We ran r2SCAN meta-GGA on As1 V1 Zr1 (I4/mmm) and found that its maximum local magnetic moment is 1.15 μ_B, its volume magnetization μ_0M is 0.00 T, its Fermi-level spin polarization magnitude is 0.0 % and its FM stabilisation energy against the most favourable competing order is -34 meV per magnetic atom. When Ca1 Pd2 Ti5 (P4/mmm) is calculated with r2SCAN meta-GGA, the maximum local magnetic moment is 1.11 μ_B, the volume magnetization μ_0M is 0.00 T, the Fermi-level spin polarization magnitude is 0.0 % and the FM stabilisation energy against the most favourable competing order is -50 meV per magnetic atom. When Li10 Mn3 Ni2 O15 (C2/m) is calculated with r2SCAN+U (remark: the magnetic order is undecided), the maximum local magnetic moment is 2.60 μ_B and the volume magnetization μ_0M is 0.43 T. When EuCl3 (P63/m) is calculated with r2SCAN+rVV10, the maximum local magnetic moment is 6.24 μ_B, the volume magnetization μ_0M is 0.71 T and the FM stabilisation energy against the most favourable competing order is 3 meV per magnetic atom. We ran r2SCAN+rVV10 on CsCrCl3 (Pm-3m) and found that its maximum local magnetic moment is 3.55 μ_B, its volume magnetization μ_0M is 0.37 T, its Fermi-level spin polarization magnitude is 100 % and its FM stabilisation energy against the most favourable competing order is 35 meV per magnetic atom. As measured, CsCrCl3 (phase not stated) has an ordered moment of 3.2 μB (for Cr, neutron diffraction). When Cu2 In1 Ti2 (P4/mbm) is calculated with r2SCAN meta-GGA, the maximum local magnetic moment is 0.47 μ_B, the volume magnetization μ_0M is 0.00 T, the Fermi-level spin polarization magnitude is 0.0 % and the FM stabilisation energy against the most favourable competing order is -7 meV per magnetic atom. We ran r2SCAN+rVV10 on vanadium monoarsenide (P6_3/mmc) and found that its maximum local magnetic moment is 1.53 μ_B, its volume magnetization μ_0M is 0.00 T and its Fermi-level spin polarization magnitude is 0.0 %. We ran r2SCAN+rVV10 on Br12 Li2 Mn1 Zr2 (P-31m) (remark: the magnetic order is undecided) and found that its maximum local magnetic moment is 4.44 μ_B, its volume magnetization μ_0M is 0.12 T and its FM stabilisation energy against the most favourable competing order is 0.0 meV per magnetic atom. When As1 H3 Mn1 O6 (P6_3) is calculated with r2SCAN+rVV10, the maximum local magnetic moment is 2.41 μ_B, the volume magnetization μ_0M is 0.00 T and the FM stabilisation energy against the most favourable competing order is -1 meV per magnetic atom. We ran r2SCAN meta-GGA on Fe1 Sn2 Zr6 (P-62m) and found that its maximum local magnetic moment is 1.81 μ_B, its volume magnetization μ_0M is 0.00 T, its Fermi-level spin polarization magnitude is 0.0 % and its FM stabilisation energy against the most favourable competing order is -6 meV per magnetic atom. We ran DFT-LDA on Sc3ZnC (Pm-3m) and found that its maximum local magnetic moment is 0.13 μ_B, its volume magnetization μ_0M is 0.12 T, its Fermi-level spin polarization magnitude is 48 % and its FM stabilisation energy against the most favourable competing order is 5 meV per magnetic atom. We ran r2SCAN meta-GGA on Co1 Li1 Nb1 S4 (P3m1) (remark: the magnetic order is undecided) and found that its maximum local magnetic moment is 0.15 μ_B, its volume magnetization μ_0M is 0.05 T, its Fermi-level spin polarization magnitude is 40 % and its FM stabilisation energy against the most favourable competing order is 1 meV per magnetic atom. We ran r2SCAN meta-GGA on Al2 Fe1 Li1 (P4/mmm) and found that its maximum local magnetic moment is 1.70 μ_B, its volume magnetization μ_0M is 0.00 T, its Fermi-level spin polarization magnitude is 0.0 % and its FM stabilisation energy against the most favourable competing order is -101 meV per magnetic atom. When Ti2SeS2 (C2/m) is calculated with r2SCAN meta-GGA (remark: the magnetic order is undecided), the maximum local magnetic moment is 0.36 μ_B, the volume magnetization μ_0M is 0.00 T, the Fermi-level spin polarization magnitude is 0.0 % and the FM stabilisation energy against the most favourable competing order is -1.3 meV per magnetic atom. We ran r2SCAN meta-GGA on Os1 Sb1 V14 (Pm-3m) and found that its maximum local magnetic moment is 0.62 μ_B, its volume magnetization μ_0M is 0.00 T, its Fermi-level spin polarization magnitude is 0.0 % and its FM stabilisation energy against the most favourable competing order is -7 meV per magnetic atom. When Cl4 Eu1 Pb1 (P4/mmm) is calculated with r2SCAN+rVV10 (remark: the magnetic order is undecided), the maximum local magnetic moment is 6.89 μ_B, the volume magnetization μ_0M is 0.49 T, the Fermi-level spin polarization magnitude is 80 % and the FM stabilisation energy against the most favourable competing order is 0.0 meV per magnetic atom. We ran r2SCAN+rVV10 on Cs2NaCrCl6 (Fm-3m) and found that its maximum local magnetic moment is 2.70 μ_B, its volume magnetization μ_0M is 0.00 T and its FM stabilisation energy against the most favourable competing order is -1 meV per magnetic atom. When Br1 F1 Y1 (P4/nmm) is calculated with r2SCAN+rVV10 (remark: the magnetic order is undecided), the maximum local magnetic moment is 0.29 μ_B, the volume magnetization μ_0M is 0.00 T, the Fermi-level spin polarization magnitude is 0.0 % and the FM stabilisation energy against the most favourable competing order is -2 meV per magnetic atom. When Lu2IrPd (P4/mmm) is calculated with r2SCAN meta-GGA (remark: the magnetic order is undecided), the maximum local magnetic moment is 0.20 μ_B, the volume magnetization μ_0M is 0.00 T, the Fermi-level spin polarization magnitude is 0.0 % and the FM stabilisation energy against the most favourable competing order is -0.7 meV per magnetic atom. We ran r2SCAN meta-GGA on EuTiN2 (R-3m) and found that its maximum local magnetic moment is 6.42 μ_B, its volume magnetization μ_0M is 0.00 T, its Fermi-level spin polarization magnitude is 0.0 % and its FM stabilisation energy against the most favourable competing order is -18 meV per magnetic atom. When Cl1 Cr1 Se1 (Pmmn) is calculated with r2SCAN meta-GGA (remark: the magnetic order is undecided), the maximum local magnetic moment is 2.84 μ_B, the volume magnetization μ_0M is 0.52 T and the FM stabilisation energy against the most favourable competing order is 0.0 meV per magnetic atom. We ran r2SCAN+U on spherocobaltite (cobaltous carbonate) and found that its maximum local magnetic moment is 2.64 μ_B, its volume magnetization μ_0M is 0.00 T and its FM stabilisation energy against the most favourable competing order is -6 meV per magnetic atom. In the lab, CoCO3 (R-3c) shows a saturation magnetisation of 0.0603 T (in the basal plane, spontaneous weak ferromagnetic moment of canted antiferromagnet, not sublattice saturation). We ran r2SCAN+rVV10 on SrFeP (P4/nmm) and found that its maximum local magnetic moment is 2.36 μ_B, its volume magnetization μ_0M is 0.00 T, its Fermi-level spin polarization magnitude is 0.0 % and its FM stabilisation energy against the most favourable competing order is -130 meV per magnetic atom. When Ca1 Ni1 O2 (R-3m) is calculated with r2SCAN+U, the maximum local magnetic moment is 1.70 μ_B, the volume magnetization μ_0M is 0.00 T and the FM stabilisation energy against the most favourable competing order is -1.1 meV per magnetic atom. We ran r2SCAN meta-GGA on Al2 Ba1 La1 O6 (P4/mmm) and found that its maximum local magnetic moment is 0.19 μ_B, its volume magnetization μ_0M is 0.10 T, its Fermi-level spin polarization magnitude is 99 % and its FM stabilisation energy against the most favourable competing order is 5 meV per magnetic atom. When Mg2 S3 Sc1 (C2/m) is calculated with r2SCAN meta-GGA, the maximum local magnetic moment is 0.34 μ_B, the volume magnetization μ_0M is 0.00 T, the Fermi-level spin polarization magnitude is 0.0 % and the FM stabilisation energy against the most favourable competing order is -10.7 meV per magnetic atom. We ran r2SCAN+U on Li7NiMo2O10 (P1) (remark: the magnetic order is undecided) and found that its maximum local magnetic moment is 1.65 μ_B, its volume magnetization μ_0M is 0.00 T and its FM stabilisation energy against the most favourable competing order is 0.0 meV per magnetic atom. When C2 Th1 Y1 (R-3m) is calculated with r2SCAN meta-GGA, the maximum local magnetic moment is 0.34 μ_B, the volume magnetization μ_0M is 0.15 T, the Fermi-level spin polarization magnitude is 84 % and the FM stabilisation energy against the most favourable competing order is 13 meV per magnetic atom. When Mn2Pt4P (I4/mmm) is calculated with r2SCAN meta-GGA, the maximum local magnetic moment is 4.03 μ_B, the volume magnetization μ_0M is 0.00 T, the Fermi-level spin polarization magnitude is 0.0 % and the FM stabilisation energy against the most favourable competing order is -120 meV per magnetic atom. When Cu1 O2 Ru1 (R-3m) is calculated with r2SCAN meta-GGA (remark: the magnetic order is undecided), the maximum local magnetic moment is 0.73 μ_B, the volume magnetization μ_0M is 0.26 T, the Fermi-level spin polarization magnitude is 100 % and the FM stabilisation energy against the most favourable competing order is 3 meV per magnetic atom. When As1 Ba2 F2 Mn2 Sb1 (Pmma) is calculated with r2SCAN meta-GGA, the maximum local magnetic moment is 4.06 μ_B, the volume magnetization μ_0M is 0.00 T and the FM stabilisation energy against the most favourable competing order is -369 meV per magnetic atom. We ran r2SCAN+rVV10 on wolframite-type nickel tungsten oxide and found that its maximum local magnetic moment is 1.63 μ_B. Experimentally, it has an ordered moment of 2.25 μB (for Ni, by neutron diffraction, on a single crystal).